Calculated properties

In the lab, CoTa2O6 (P42/mnm) shows a volume of 11.43 Å³/atom (diffraction). Within r2SCAN+U, trirutile CoTa2O6 is found to have a mean atomic volume of 11.5 Å3/atom.

Within r2SCAN with HSE06 band edges, F on O's site in Sr2ScGaO5 (Ima2) (site 8c at 0.01 0.75 0.25, in the growth that favours it most) is found to have a formation energy (E_F = E_g/2) of -0.18 eV.

A (001) slab of La3Ga2Sn3 (Cmcm, No. 63) (LaSn3 termination above Ga and, on the other side, Ga termination above 2 La) was studied in r2SCAN, where its avg. surface energy γ_s equals 1.06 J m⁻² and its mean tensile surface stress averaged over in-plane directions equals 1.2 N/m.

Within r2SCAN with HSE06 band edges, a native Hf interstitial (Hf_i) in Hf2ON2 (P1, No. 1) (remark: further charges may be stable) is found to have a number of unpaired electrons in the +4 charge state of 0.00, a number of unpaired electrons in the +3 charge state of 1, a number of unpaired electrons in the +2 charge state of 0.00, a number of unpaired electrons in the +1 charge state of 1, a number of unpaired electrons in the -2 charge state of 0.00 and a number of unpaired electrons in the -3 charge state of 1.

Within r2SCAN+rVV10, a neutral Ba vacancy defect (Vac_Ba) in Ba2ZnAs2 (Ibam, No. 72) (Ba-rich conditions) is found to have a formation energy before relaxation of 4.89 eV and a change in net magnetic moment of 0.0 Bohr magnetons.

Within HSE06, a (100) slab of high-temperature Ru2Ge3 (a half layer of Ge termination above Ge and 2 Ru, from the bulk band edges) is found to have an EA of 3.73 eV.

A (110) slab of Co8Ge (I4/mmm, No. 139) (3 Co termination above 3 Co) was studied in r2SCAN, where its WF equals 4.31 eV.

Within r2SCAN with HSE06 band edges, substitutional P on the Si site (P_Si) in Ca4Al2Si2O11 (C2, No. 5) is found to have a photoluminescence linewidth at room temperature for recombination of a valence-band hole with the defect in charge state -3 of 0.77 eV.